## GeSc4Te7 [P-3m1]
vdW-DF-cx results
hole effective mass (harmonic mean over directions): 0.392 m_0

## aluminum antimonide [F-43m]
DFT (PBE) results
average volume per atom: 30.2 Å^3/atom
measured: volume 28.86 Å³/atom (diffraction)

## Cu2Pt [C2/m]
DFT (PBE) results
enthalpy of formation: -0.13 eV/atom

## TiTaAl4 [Amm2]
PET-MAD-S 1.6 (machine-learned potential) results
average volume per atom: 15.7 Å^3/atom